DFT results

formula; symmetry; system; lab value; theory; remark; calculated band gap E_g [eV]
BiSbSe3; -; atomically thin sheet, +2.4% in-plane biaxial strain; -; WC; -; 0.28
HfZrTi2Ge4Si4; C222, No. 21; uniaxial strain ε = +1.5% along [010]; -; LAK; -; 0.00
1T-SnSe2; -; strained +4.5% in shear between [1-100] and [11-20]; unstrained SnSe2 (P-3m1): band gap 1.05 eV (approximate value); GW (G0W0@PBE); -; 0.61
MgCdZn2Se4; Cm, No. 8; -; -; HSE06@PBE; -; 2.26
Pb2SSe; Imma; -; PbS0.5Se0.5 (alloy, Fm-3m): band gap 0.33 eV (300 K); HSE03; -; 0.49
KLaTi2O6; Amm2, No. 38; -; -; DFT (r2SCAN); -; 2.32
WSe2; P63/mmc, No. 194; cell parameters taken from WS2; unstrained WSe2 (2H, P63/mmc): band gap 1.2 eV; PBE0@PBE; -; 1.65
AuAlSn2O6; Pmm2; at 5 GPa; -; DFT-PBEsol; -; 0.00
WTe2; -; atomically thin sheet, -0.5% in-plane biaxial strain; -; HSEsol; doubtful: the step to a band edge, which was taken from another method's bands, may not hold here; 1.74
MgZnSe2; R3m; -; -; PBE0@PBE; -; 3.20
LiCaP; P-62m, No. 189; under biaxial strain of +1% in the (0001) plane; -; GW (G0W0@PBE); -; 2.54
zinc blende CdS; F-43m, No. 216; -; band gap 2.42 eV (sphalerite, 298 K); hybrid DFT (HSE06); -; 1.84
TlF; Fm-3m, No. 225; -; -; HSE06@PBE; -; 2.88
PbSrTi2O6; P4mm, No. 99; -; Pb0.5Sr0.5TiO3 (alloy): optical gap 3.55 eV (film); PBEsol0; -; 3.96
tetragonal BaO2; I4/mmm, No. 139; -; -; HSE06@PBE; -; 3.95
InGaS2; -; atomically thin sheet, cell parameters taken from InGaSe2; -; hybrid DFT (HSE06); -; 2.18
WMoS4; P-6m2, No. 187; under an applied pressure of 4 GPa; WMoS4 (alloy, P63/mmc) at ambient pressure: band gap 1.4 eV (photoluminescence at ambient conditions); HSE06@PBE; -; 1.03
ferroelectric LiTaO3; R3c, No. 161; -; band gap 4.53 eV (powder, diffuse reflectance); hybrid DFT (HSE06); -; 5.36
SiO2; C2/c, No. 15; -; SiO2 (amorphous, fused silica): band gap 9.0 eV (298 K); DFT (r2SCAN); -; 6.42
CdNiSe2; R3m, No. 160; under biaxial strain of +0.8% in the (0001) plane; -; DFT-PBE; -; 0.00
laurite (RuS2); -; pyrite-type starting structure; band gap 1.4 eV; GW (G0W0@PBE); -; 0.72
PdPtSe4O10; P-1; +2.4% uniaxial strain along [001]; -; PBE0@PBE; -; 3.10
Ta3Nb2C5; Cm, No. 8; uniaxial strain ε = +1.5% along [001]; -; DFT-PBE; -; 0.00
FeSi; Fm-3m, No. 225; -; FeSi (cubic B20, P213): band gap 0.07 eV (single crystal, infrared reflectivity); RPBE; not the ground state; 0.00